Calculated properties

MS2 gives hexagonal Au2Ga3Y in P6/mmm a calculated bandgap energy of 0.00 eV.
r²SCANh predicts that 1T-HfSe2 has a calculated bandgap energy of 1.31 eV. Measurements on it find a band gap of 1.24 eV (300 K, transmittance and thermoreflectance).
r2SCAN meta-GGA predicts that orthorhombic MgNb2O5 in Cmcm has a calculated bandgap energy of 0.33 eV.
HSE06 hybrid DFT gives monoclinic CuKMgSe2 in P2/c a calculated bandgap energy of 3.27 eV.
r²SCAN50 gives tetragonal CdLi2Se4Si in I-4 (-2.4% uniaxial strain along [100]) a calculated bandgap energy of 5.86 eV.
TM predicts that trigonal AlGa2NP2 in P3m1 (+2% biaxial strain in the (0001) plane) has a calculated bandgap energy of 0.00 eV.
DD-RSH-CAM gives orthorhombic MnTe in Cmc21 (-2.4% biaxial strain in the (100) plane) a calculated bandgap energy of 3.07 eV. When unstrained MnTe (NiAs type, P63/mmc) is measured, the band gap is 1.3 eV (bulk crystal).
OFR2 predicts that In2GaAl2Sb5 in I-4m2 has a calculated bandgap energy of 0.55 eV.
N12 predicts that rhombohedral AlMg2Zn3 in R-3m (-0.8% biaxial strain in the (0001) plane) has a calculated bandgap energy of 0.00 eV.
HISS gives rhombohedral BiNaO6Ti2 in R3 a calculated bandgap energy of 4.59 eV. As measured, Bi0.5Na0.5TiO3 (rhombohedral perovskite, R3c) has a band gap of 3.07 eV (powder, UV-vis absorption).
HSE06 hybrid DFT predicts that monoclinic BeCdSe2 in Cm has a calculated bandgap energy of 2.47 eV.
r2SCAN meta-GGA gives orthorhombic GePb in Pmma a calculated bandgap energy of 0.00 eV.
PBE0 predicts that orthorhombic GePt3Si2TiZr2 in Imm2 (+0.75% shear strain between [010] and [001]) has a calculated bandgap energy of 2.34 eV.
PBEsol+DMFT predicts that tetragonal FeP in I41md has a calculated bandgap energy of 0.00 eV.
PBE0-1/3 predicts that orthorhombic CsNa2O6RbTi2 in Amm2 (+3.6% uniaxial strain along [100], other dimensions held) has a calculated bandgap energy of 6.82 eV.
HSE06+D3(BJ) predicts that orthorhombic O2S in P212121 (at 2 GPa) has a calculated bandgap energy of 3.94 eV.